Simulation summary

When ZnSnO3 (R-3) is measured, the band gap is 3.7 eV (powder, optical absorption).
Q: What does LDA give for ZnSnO3 [Pnc2]?
A: The computed smallest valence-to-conduction band gap at the same k-point is 1.134 eV.

Task: estimate the HSE06 result for a neutral Sn-on-Ge antisite (next to 3 Ge and 1 Sn) in Sn2Ge3 [I41] (30-atom cell, Sn-rich) (remark: doubtful: it includes the strain energy of another functional's geometry).
Answer: defect formation enthalpy ΔHf 0.13 eV

Q: What does r²SCAN give for a (001)-oriented CaIn₂Ir₄Sn₄ surface [#121] (14.5 Å film)?
A: The work function φ is 4.76 eV.

Q: What does HSE06+D3(BJ) give for a neutral O vacancy (next to 2 Sn and 2 Zn) in MgSnZn2O4 [Pmm2] (32-atom cell)?
A: The computed largest eigenvalue gap in the neighborhood of the Fermi level is 0.501 eV and the computed gap between the highest occupied and lowest unoccupied levels is 0.364 eV.

Task: estimate the MACE-MPA-0 (machine-learned potential) result for CaNi₂AlGa [#22].
Answer: ΔE_mix vs. I4/mmm CaNi₂Ga₂ and I4/mmm CaNi₂Al₂ 3.818 meV atom⁻¹

Q: What does r²SCAN give for a neutral Ge vacancy in Sn2GeSi9 [Pmm2] (48-atom cell)?
A: The computed gap between the highest occupied and lowest unoccupied levels is 0.000 eV.

Task: estimate the r²SCAN+SOC result for a zirconium atom occupying a tantalum lattice site (Zr_{Ta}) in TiTaV₂Ge₂ [#99] (1 in 4).
Answer: average DOS within approximately ±0.4 eV of the Fermi level 0.468 states/eV per atom

Q: What does HISS give for the (11-20) surface of B4P2AsSb [R3m] (8.4 Å film) (remark: doubtful: it includes the strain energy of another functional's geometry)?
A: The surface energy γ is 1.51 J/m².

Task: estimate the HSE06 result for rutile tungsten dioxide.
Answer: average DOS within approximately ±0.4 eV of the Fermi level 0.182 states/eV per atom

Task: estimate the SevenNet-l3i5 (machine-learned potential) result for a neutral rubidium monovacancy (V_{Rb}) in Rb₂SiH₅F [#107] (36-atom cell, from the pure elements).
Answer: defect formation enthalpy ΔHf 1.26 eV

Task: estimate the r²SCAN result for SrAgBiSe₃ [#11].
Answer: mean atomic volume 27.6 Å³/atom

Task: estimate the r²SCAN+rVV10 result for Li₂IrSi₃ [#194].
Answer: average DOS within approximately ±0.4 eV of the Fermi level 0.259 states/eV per atom